DFT results

TiBa<sub>3</sub>O<sub>5</sub> [I4/mcm, tetragonal] was studied in PBE, where its average volume per atom equals 18 Å^3/atom. Within HSEsol, CdMg<sub>4</sub>S<sub>5</sub> [P3m1, trigonal] is found to have a net magnetization of 0.0 μ_B/atom. AlB3O6 [P-31m] was studied in r2SCAN+rVV10, where its average volume per atom equals 8 Å^3/atom. Within r²SCAN, SnNi<sub>6</sub>Se<sub>2</sub> [I4mm, tetragonal] is found to have a formation energy per atom of -0.2 eV atom⁻¹. W<sub>3</sub>Lu<sub>2</sub>O<sub>12</sub> [P-4m2, tetragonal] was studied in PBE, where its ρ equals 4.44 g/cm³, its decomposition energy (negative if stable) equals 121 meV atom⁻¹ and its E<sub>coh</sub> per atom equals 6.74 eV atom⁻¹. InCuPtZr [F-43m, cubic] was studied in r²SCAN, where its shear modulus μ equals 40 GPa and its elastic modulus equals 111 GPa. When CeBaO3 (Pnma) is measured, the formation enthalpy is -1686.5 kJ/mol (298.15 K, calorimetry). Within r²SCAN, CeBaO<sub>3</sub> [R-3, rhombohedral] is found to have a formation energy per atom of -3.4 eV atom⁻¹. Ge<sub>2</sub>Sb<sub>2</sub>Te<sub>5</sub> [P3m1, trigonal] was studied in r²SCAN, where its net magnetization equals 0.0 μ_B/atom. CuCoSrP<sub>2</sub> [P4/nmm, tetragonal] was studied in r²SCAN, where its ρ equals 5.31 g/cm³, its decomposition energy (negative if stable) equals 37 meV atom⁻¹, its E<sub>coh</sub> per atom equals 4.18 eV atom⁻¹ and its electronic DOS g(E<sub>F</sub>) equals 0.42 per eV per atom. Experimentally, Cu2Mg (Fd-3m) has a density of 5.76 g/cm³ (single crystal, 298 K). Within r²SCAN, cubic Laves phase Cu<sub>2</sub>Mg is found to have a ρ of 5.97 g/cm³, a decomposition energy (negative if stable) of -56 meV atom⁻¹, an E<sub>coh</sub> per atom of 3.29 eV atom⁻¹ and an electronic DOS g(E<sub>F</sub>) of 0.39 per eV per atom. Within PBEsol+DMFT at 600 K, Li2NiW2O8 [P-1] is found to have a magnetic-ion contribution to the states at the poorer edge of that gap of 6 %. Within PBE, SnZrRu<sub>2</sub> [Fm-3m, cubic] is found to have a shear modulus μ of 102 GPa and an elastic modulus of 260 GPa. When AlPO4 (P3221) is measured, the electronic permittivity is 2.32 (in the basal plane, optical value quoted from Weber's handbook). AlPO<sub>4</sub> [P2<sub>1</sub>, monoclinic] was studied in r²SCAN, where its r2SCAN-calculated ε<sub>inf</sub> equals 2.10. CdSbO<sub>2</sub>Cl [P2<sub>1</sub>/c, monoclinic] was studied in r²SCAN, where its average volume per atom equals 18 Å^3/atom. WOsGe [F-43m] was studied in r²SCAN, where its computed band gap E<sub>g</sub> equals 0.0 eV. LaHg2MoF6 [Fm-3m] was studied in r2SCAN+U, where its net magnetization equals 0.0 μ_B/atom.